Simulation summary

Crystal; Symmetry; System; Theory; Remark; Highest-frequency Γ mode without LO–TO splitting [1/cm]; measured
trigonal In2ScN3; P-3m1, #164; -; GGA-PBEsol; without LO-TO splitting; 584; -
antiperovskite Sc3BPb; -; -; PET-OMAD-S (machine-learned potential); without LO-TO splitting; 473; -
tetragonal CaNi2Ge2; I4/mmm, #139; -; GGA-PBEsol; without LO-TO splitting; 263; -
rutile SnO2; P42/mnm; -3% biaxial strain in the (001) plane, other dimensions held; MACE-MPA-0+D3(BJ) (machine-learned potential); without LO-TO splitting; 811; unstrained SnO2 (rutile, P42/mnm): highest zone-centre phonon 782 cm⁻¹ (single crystal, B2g)
tetragonal MoTaCN; P4/mmm, #123; -; GGA-PBEsol; without LO-TO splitting; 504; -
PtHg2; P4/mmm; -; DFT-LDA; without LO-TO splitting; 174; -
trigonal Ga2PAs; P3m1, #156; -; GGA-PBEsol; without LO-TO splitting; 350; -
In2AlP2As; I-4m2; -; PET-OMAD-S (machine-learned potential); without LO-TO splitting; 393; -
tetragonal CaC2; -; -; GGA-PBEsol; without LO-TO splitting; 1862; highest zone-centre phonon 1858 cm⁻¹ (Raman)
zinc-blende GaAs; F-43m; -; vdW-DF-cx; without LO-TO splitting; 262; highest zone-centre phonon 269 cm⁻¹ (far-infrared ellipsometry)
trigonal AgCuIn3; P3m1, #156; -; SevenNet-l3i5 (machine-learned potential); without LO-TO splitting; 138; -
trigonal HfSiC2; P3m1, #156; -; optB88-vdW; without LO-TO splitting; 764; -